Benchmark for C10H8N2O (P-1)

Volume: calculated: r2SCAN+rVV10 9.82 Å³/atom | expt.: 10.71 Å³/atom (294 K, diffraction)